DFT results

| formula | space group | system | theory | remark | theoretical electronic band gap [eV] | experimental value |
|---|---|---|---|---|---|---|
| LaAuSb2 | P4/nmm | (100) surface plane, 4.4 Å film | DFT (PBEsol) | - | 0.0 | bulk LaAuSb2 (P4/nmm): band gap = 0 eV (a metal, no gap) |
| Hg4ZnS5 | R3m | (11-20) surface, 6.2 Å film | DFT (PBE) | - | 1.1 | - |
| YLu3Ni4Sb4 | P-43m | - | hybrid DFT (HSE06) | doubtful: the run may have ended in a false, metastable or unconverged electronic or spin state | 0.4 | - |
| 2H-zinc sulfide | - | (10-10) surface plane, 6.6 Å film | HSE06@PBE | - | 3.6 | bulk ZnS (2H, P63mc): band gap = 3.91 eV (2 K, gap at Gamma) |
| Ni3Ti-type HfPd3 | - | (0001) surface plane, 11.6 Å film | DFT (PBE) | - | 0.0 | - |
| SrZn2Sb2 | P-3m1 | (11-20) surface plane, 6.7 Å film | AM05 | - | 0.6 | bulk SrZn2Sb2 (P-3m1): band gap = 0.27 eV (polycrystal, thermal gap from the Seebeck maximum) |
| BaCaF4 | R-3m | (11-20) surface plane, 4.1 Å film | DFT (PBEsol) | - | 5.9 | - |
| Ta3Ti | Cmmm | (010) surface plane, 9.3 Å film | DFT (PBE) | - | 0.0 | - |
| zincblende cadmium selenide | - | (110) surface plane, 10.9 Å film | DFT (PBE) | - | 1.2 | bulk CdSe (sphalerite, F-43m): band gap = 1.7 eV (300 K, direct) |
| AlInO3 | P63/mmc | (10-10) surface, 8.5 Å film | optB88-vdW | - | 1.4 | - |
| LaNbO4 | I41/a | - | HSE06@PBE | - | 6.2 | LaNbO4 (C2/c): optical gap = 4.35 eV (from a fit that allows for excitons, at an unstated temperature, by diffuse reflectance, on a powder) |
| low cristobalite (silica) | - | (100) surface plane, 7.6 Å film | hybrid DFT (HSE06) | - | 7.4 | bulk SiO2 (quartz, P3121): band gap = 9.0 eV (approximate) |
| Fe2RhCo | Fm-3m | (110) surface plane, 6.1 Å film | DFT (PBEsol) | - | 0.0 | - |
| CdHg2Te3 | - | (010) slab, about 14 Å thick ({110} on the underlying cubic axes), with S for the outermost Te | hybrid DFT (HSE06) | - | 0.8 | - |
| CdMgZn2Se4 | P-42m | - | PBEsol+D3(BJ) | - | 1.1 | - |
| Sn2Ge2SSe3 | Pm | two-dimensional (2D) nanosheet, 1 layer | GLLB-SC | - | 1.4 | - |